Task: estimate the DFT-r2SCAN result for rhombohedral AlInO₆Sc₂ [R3, no. 146] (at 6 GPa).
Answer: cell volume per atom 10.8 A^3/atom

When HfSiO4 (I41/amd) is measured, the volume is 10.73 Å³/atom (diffraction).
Task: estimate the DFT-r2SCAN result for HfSiO4 [P321].
Answer: cell volume per atom 20.0 A^3/atom

Q: What does MACE-MPA-0 (machine-learned potential) give for cubic BBiSc₃ [Pm3̄m, no. 221]?
A: The cell volume per atom is 20.5 A^3/atom.

Task: estimate the DFT-PBE result for orthorhombic O₄TiZr [Cmmm, no. 65] (+0.75% uniaxial deformation along [001]).
Answer: cell volume per atom 11.9 A^3/atom

Task: estimate the DFT-r2SCAN result for W5MoN6 [Imm2] (+3% biaxial strain in the (001) plane).
Answer: cell volume per atom 10.8 A^3/atom

Measurements on unstrained HgSe (F-43m) find a volume of 28.15 Å³/atom (diffraction).
Task: estimate the DFT-PBEsol result for zinc-blende HgSe [F4̄3m, no. 216] (under biaxial strain of +4.5% in the (001) plane).
Answer: cell volume per atom 29.5 A^3/atom

Q: What does DFT-PBEsol give for B3NAsSb [P3m1]?
A: The cell volume per atom is 12.6 A^3/atom.

Task: estimate the PET-OMat-S (machine-learned potential) result for monoclinic TaTe₄V [P2/m, no. 10] (remark: doubtful: it relaxed to a cell whose proportions differ from the given one's by over 8%).
Answer: cell volume per atom 29.1 A^3/atom